Simulation summary

Task: estimate the CAM-B3LYP result for wurtzite MgTe (P63mc) (on the r2SCAN+rVV10 structure).
Answer: calculated least direct gap 5.99 eV
Experimentally, it has a band gap of 3.49 eV (β, wurtzite, direct).

Q: What does r2SCAN+U give for M-type hexaferrite SrM?
A: The net moment is 0.62 μB/atom.
Measurements on it find a saturation moment per atom of 0.631 μB (M-type hexagonal ferrite, per formula unit, at 0 K).

Task: estimate the vdW-DF3-opt2 result for TiAl3-type Pd3Ta.
Answer: net moment 0.00 μB/atom

Task: estimate the PBE+D3 result for Mg2Si (Fm-3m).
Answer: volume 20.6 Å³/atom
In the lab, it shows a volume of 21.22 Å³/atom (diffraction).